Computed values

C replacing N (next to 3 Al and 3 Y) in rhombohedral yttrium scandium aluminum nitride (Y2ScAlN4) in #166 (1 out of 16) was studied in r2SCAN0, where its calculated widest DOS gap near the Fermi level EF equals 1.897 eV, its calculated energy of the lowest unoccupied state relative to the highest occupied state equals 1.897 eV, its M_tot per cell equals 1 μB and its largest local spin magnetic moment μ_spin equals 0.475 μB.
Within PBEsol, orthorhombic hafnium zirconium oxide (Hf3ZrO8) in #38 is found to have a calculated widest DOS gap near the Fermi level EF of 4.276 eV and a calculated energy of the lowest unoccupied state relative to the highest occupied state of 4.276 eV.
A neutral Br vacancy (site 2 of 6) in trigonal lead dibromide in #156 (36-atom host supercell) was studied in r2SCAN+rVV10, where its calculated widest DOS gap near the Fermi level EF equals 1.837 eV and its calculated energy of the lowest unoccupied state relative to the highest occupied state equals 0.399 eV. Experiment gives undoped PbBr2 (Pnma) an optical gap of 3.97 eV (8 K, polarized reflectance).
trigonal Zn2SeS in #156 was studied in HSE06@PBE, where its calculated widest DOS gap near the Fermi level EF equals 2.537 eV and its calculated energy of the lowest unoccupied state relative to the highest occupied state equals 2.537 eV.